Simulation summary

PBE predicts that PdPb2 (I4/mcm) has a volume per atom of 25.1 Å³/atom. Experimentally, it has a volume of 22.95 Å³/atom (diffraction).
PW91 predicts that Hf1 Si4 Ta1 Ti2 (Pmmm, no. 47) has an electronic density of states near the Fermi level (within about 0.2 eV) of 0.566 states/eV per atom.
PET-OMat-S (machine-learned potential) predicts that CdHgSeTe (P3m1) has a C44 of 12.03 GPa, a Voigt-Reuss-Hill Poisson ratio ν_VRH of 0.334, a vL (polycrystal) of 2.933 km s⁻¹, a polycrystalline transverse sound velocity of 1.465 km s⁻¹ and a Debye temperature derived from elastic moduli of 151.9 K.
PBEsol gives O8 Ti1 Zr3 (Pmm2, no. 25) (remark: doubtful: it includes the strain energy of another functional's geometry) a heat of formation of -3.37 eV per atom.
revPBE predicts that Fe2 La1 Si2 (I4/mmm, no. 139) (cell parameters taken from LaRu2Si2) has an electronic density of states near the Fermi level (within about 0.2 eV) of 0.654 states/eV per atom.
optB88-vdW predicts that B1 Ti1 (Pnma, no. 62) (+1.6% equibiaxial strain in (001), other strain components zero) has an electronic density of states near the Fermi level (within about 0.2 eV) of 0.515 states/eV per atom.
PBEsol gives Al6 Cu1 Ni5 (Cmmm, no. 65) (sheared by +2.4% between the [001] and [100] axes) an electronic density of states near the Fermi level (within about 0.4 eV) of 0.344 states/eV per atom, a ΔE vs. the undeformed cell of 2.662 meV/atom and a shear stress of 2.957 GPa.
PBEsol gives TlGaBi2 (P4/mmm) an electronic density of states near the Fermi level (within about 0.2 eV) of 0.454 states/eV per atom.
EAM (force field) predicts that Mo3 Ta1 (Pm-3m, no. 221) has a frequency of the lowest Γ-point optical mode (negative values denote imaginary frequencies) of 122.7 cm-1.
PBE predicts that a two-dimensional (2D) nanosheet of Fe1 Ga2 Li3 S6 (remark: not the ground state) has a VBM depth below vacuum of 6.29 eV.
PBE predicts that Mn2 Te4 Zn1 (Fd-3m, no. 227) has an a of 11.49 Å, a theoretical density of 6.002 g/cm3, an average nearest-neighbour interatomic distance of 2.697 Å, a shortest center-to-vertex distance in the Mn coordination polyhedron of 2.774 Å and a longest Mn–X distance (X = first-shell neighbor) of 2.774 Å. When it is measured, a = 11 Å (spinel, sample contains ZnTe and unknown impurity, X-ray diffraction).
PBEsol predicts that Ni has a C12 of 184.8 GPa, a C44 of 148.0 GPa, a max. atomic spin moment ms of 0.616 Bohr magnetons, a Voigt-Reuss-Hill Poisson ratio ν_VRH of 0.299, a vL (polycrystal) of 6.265 km s⁻¹ and a polycrystalline transverse sound velocity of 3.357 km s⁻¹. Experimentally, it has a C12 of 154.9 GPa (single crystal, 300 K), a C44 of 124.7 GPa (fcc), an ordered moment of 0.6 μB (for Ni, reduced to saturation at 0 K), a Poisson's ratio of 0.31 (293 K), a longitudinal speed of sound of 5480 m/s (polycrystal, unmagnetized) and a transverse speed of sound of 3 km/s (approximate).
PBE gives CuIO3 (P63) a volume per atom of 15.3 Å³/atom.
PBEsol gives MnFe2Pd4Ni5 (P4mm) (-3.6% biaxial strain in the (110) plane) a magnetic moment per atom of 1.17 μB per atom.
LDA predicts that Sn4S3Se5 (Cm) (Cm order with 54% unlike pairs) (remark: doubtful: it includes the strain energy of another functional's geometry) has a relative energy vs. the Cm ordering with 46% heteroatomic pairs of 0.347 meV/atom.
optB88-vdW predicts that Pt4 S1 Se1 Te6 (P3m1, no. 156) (remark: doubtful: it includes the strain energy of another functional's geometry) has a heat of formation of -0.02 eV per atom.